{"formula": "monoclinic Ca2Si5N8", "sg": "Cc", "case": "(001)-oriented surface", "xc": "DFT-r2SCAN", "remark": "may be polar", "surface energy [J/m²]": 2.20}
{"formula": "monoclinic Cu2ZnGeTe2S2", "sg": "C2", "xc": "DFT-HSE06", "calculated least direct gap [eV]": 1.02}
{"formula": "orthorhombic tin(IV) sulfide", "sg": "Fdd2", "experiment": "SnS2 (P-3m1): formation enthalpy -153 kJ/mol, or -0.529 eV per atom", "xc": "HSE06+D3", "formation energy [eV per atom]": -0.38}
{"formula": "cubic Laves phase HfW2", "case": "(210)-oriented surface", "xc": "DFT-r2SCAN", "surface energy [J/m²]": 3.42}
{"formula": "orthorhombic Y3CoO6", "sg": "Cmc2_1", "xc": "DFT-r2SCAN", "free path beyond which half of the heat is carried at 300 K by the Boltzmann equation in r2SCAN [nm]": 32.4, "share of the heat-carrying phonons' scattering that is by four-phonon collisions at 300 K by the Boltzmann equation in r2SCAN [%]": 6.1}
{"formula": "monoclinic VSbO5", "sg": "Cc", "xc": "r²SCANh", "net magnetic moment [μB per atom]": 0.00}
{"formula": "triclinic aluminum orthovanadate", "sg": "P-1", "xc": "DFT-r2SCAN", "remark": "without LO-TO splitting", "highest zone-center phonon frequency [cm⁻¹]": 1057}
{"formula": "double perovskite LiNd2OsO6", "xc": "DFT-r2SCAN", "shear modulus [GPa]": 60, "Young's modulus [GPa]": 156}
{"formula": "trigonal Bi4InSe7", "sg": "P-3m1", "xc": "r²SCAN+rVV10", "density [g/cm³]": 7.34, "energy above competing phases [meV/atom]": 39, "cohesive energy [eV/atom]": 3.08, "states at Fermi level [per eV per atom]": 0.63}
{"formula": "monoclinic Sr3Nb5O15", "sg": "C2/m", "xc": "r²SCAN, from the Fermi surface", "mean plasma frequency [eV]": 2.57}
{"formula": "SbTeS3", "sg": "P21/m", "case": "(100) surface", "xc": "r²SCAN+rVV10", "remark": "perhaps lowered by a distortion", "surface energy [J/m²]": 0.12}
{"formula": "rhombohedral ordered Hg0.2Cd0.8Se", "sg": "R3m", "xc": "r²SCAN+rVV10", "volume [Å³ per atom]": 28.5}
{"formula": "kesterite Ag2ZnGeS4", "sg": "I-4", "xc": "derived from AMSET without the carriers' screening of phonons (r²SCAN's bands fitted to HSE06's, with spin-orbit coupling), and from the phonons' Boltzmann equation (r²SCAN+rVV10)", "peak figure of merit with electrons at 300 K for the calculated lattice": 0.121}
{"formula": "Ti3V2Si3", "sg": "P63/mcm", "xc": "DFT-r2SCAN", "density [g/cm³]": 4.79, "energy above competing phases [meV/atom]": -33, "states at Fermi level [per eV per atom]": 0.44}
{"formula": "Rb2TeS4", "sg": "C2/m", "xc": "r²SCANh", "net magnetic moment [μB per atom]": 0.00}
{"formula": "rhombohedral Bi2SeS2", "sg": "R-3m", "xc": "r²SCAN+D4", "density [g/cm³]": 6.80, "energy above competing phases [meV/atom]": 42}
{"formula": "Ti3WN4", "sg": "Pm-3m", "xc": "DFT-HSE06", "density [g/cm³]": 8.42, "energy above competing phases [meV/atom]": 153}
{"formula": "rhombohedral ordered ScSe0.5S0.5", "sg": "R-3m", "xc": "DFT-r2SCAN", "spin polarisation of the current, negative for the minority spin [%]": 0.00, "lowest plasma frequency of any direction [eV]": 2.53, "highest plasma frequency of any direction [eV]": 4.38, "resistivity times mean free path [10⁻¹⁶ Ω m²]": 17.3, "resistivity times mean free path, along the best axis [10⁻¹⁶ Ω m²]": 13.9, "resistivity times mean free path, along the worst axis [10⁻¹⁶ Ω m²]": 34.5}
{"formula": "MgCd7O8", "sg": "P3m1", "xc": "DFT-r2SCAN", "lattice thermal conductivity along a at 300 K by the Boltzmann equation in r2SCAN [W/(m K)]": 5.65, "lattice thermal conductivity along b at 300 K by the Boltzmann equation in r2SCAN [W/(m K)]": 5.65, "lattice thermal conductivity along c at 300 K by the Boltzmann equation in r2SCAN [W/(m K)]": 7.75, "free path beyond which half of the heat is carried at 300 K by the Boltzmann equation in r2SCAN [nm]": 32.2, "mean lattice thermal conductivity with one isotope of each element at 300 K by the Boltzmann equation in r2SCAN [W/(m K)]": 6.52, "share of the heat-carrying phonons' scattering that is by four-phonon collisions at 300 K by the Boltzmann equation in r2SCAN [%]": 18.2}
{"formula": "trigonal barium magnesium tantalum oxide", "sg": "P-3m1", "xc": "DFT-r2SCAN", "formation energy [eV per atom]": -3.32}
{"formula": "tetragonal Ca2Cu3AlGe4", "sg": "P-4m2", "xc": "phonons alone in r²SCAN, at 300 K", "mean free path of electrons at 300 K in r2SCAN [nm]": 14.2}
{"formula": "mu-Ta6Co7", "xc": "r²SCAN+rVV10", "largest atomic moment [μB]": 1.66, "magnetisation [T]": 0.00, "size of the spin polarisation at Fermi level [%]": 0.00, "lead of parallel spins over the best other order [meV per magnetic atom]": -34}
{"formula": "rhombohedral Ta2Ga4C5", "sg": "R-3m", "xc": "DFT-r2SCAN", "shear modulus [GPa]": 130, "Young's modulus [GPa]": 317}
{"formula": "NbFe3Ni12", "sg": "Im-3m", "xc": "DFT-r2SCAN", "largest atomic moment [μB]": 3.28, "magnetisation [T]": 1.01, "size of the spin polarisation at Fermi level [%]": 63, "lead of parallel spins over the best other order [meV per magnetic atom]": 34}
{"formula": "tetragonal Hf2W3Re2", "sg": "I4/mmm", "case": "spin-orbit: if heavy", "xc": "the bands' velocities (r²SCAN, with PBEsol's spin-orbit correction)", "plasma energy in r2SCAN, with any correction for spin-orbit coupling [eV]": 4.18}
{"formula": "monoclinic Ti6N5", "sg": "C2/m", "xc": "DFT-PBEsol", "shear modulus [GPa]": 163, "Young's modulus [GPa]": 402}
{"formula": "scheelite holmium vanadate", "xc": "DFT-r2SCAN", "density [g/cm³]": 6.68, "energy above competing phases [meV/atom]": 22}
{"formula": "Y3Cu2Ga3", "sg": "Cmcm", "xc": "DFT-r2SCAN", "ratio of the second-greatest to the greatest of the three principal plasma energies": 0.65, "share of sunlight that a flat surface absorbs [%]": 44, "transmittance of daylight through a film 10 nm thick [%]": 37, "plasmonic quality −ε1/ε2 at 633 nm": 0.26, "reflectance at 633 nm [%]": 53, "contrast of the reflectance between polarisations at 633 nm [points]": 11}
{"formula": "orthorhombic Ca3Zn", "sg": "Cmcm", "xc": "DFT-r2SCAN", "formation energy [eV per atom]": -0.13}
{"formula": "orthorhombic TiSnO4", "sg": "Cmmm", "xc": "r²SCAN+rVV10", "density [g/cm³]": 5.71, "energy above competing phases [meV/atom]": 22, "cohesive energy [eV/atom]": 5.94}
{"formula": "Na2Ni7O14", "sg": "P-1", "xc": "r²SCAN+U", "shear modulus [GPa]": 40, "Young's modulus [GPa]": 100}
{"formula": "monoclinic Ga5As3Se3", "sg": "Cm", "xc": "HSE06 with spin-orbit coupling", "excess of the least direct gap over the band gap by HSE06 with spin-orbit coupling [eV]": 0.00, "narrowing of HSE06's band gap by spin-orbit coupling [eV]": 0.06}